Computed values

[mBEEF] WSiSe in P4/nmm (remark: doubtful: it includes the strain energy of another functional's geometry): formation enthalpy = 0.0 eV atom⁻¹
[PBEsol+DMFT] HfRu2Cu in P4/mmm: largest long-lived d-shell local moment in the paramagnetic state = 0.238 μ_B, maximum equal-time d-shell moment = 1.523 μ_B, quasiparticle mass renormalization = 1.242
[LDA] lithium niobate-type zinc metagermanate: V/N = 9 Å^3/atom
[PBEsol] ZrNbC2 in P-3m1: elastic modulus C33 = 506.8 GPa, elastic modulus C44 = 222.5 GPa, VRH Poisson's ratio = 0.209, polycrystalline longitudinal elastic wave velocity v_l = 8.614 km/s, v_t (polycrystal) = 5.224 km/s, Debye temperature from elastic constants = 754.4 K
[HSE06] K4Cu2AsSb in Amm2, -2% uniaxial strain along [100]: a-axis length = 6.050 Å, b = 10.36 Å, unit cell dimension c = 7.830 Å, mass density = 3.249 g/cm^3, ⟨d_NN⟩ = 2.908 Å, shortest bond length from Sb to its first coordination sphere = 2.528 Å
[PBE0] Cd2Mg4S5Se in P3m1, +4.5% shear strain between [11-20] and [0001]: calculated minimum direct energy gap = 2.970 eV
[r²SCANh] K2Fe2AlGaH12 in C2, +3% biaxial strain in the (001) plane: calculated minimum direct energy gap = 2.856 eV
[PBEsol] rock-salt gallium(III) nitride in Fm-3m: calculated VBM–CBM gap = 0.5 eV [measured: GaN (wurtzite, P63mc): band gap 3.5 eV]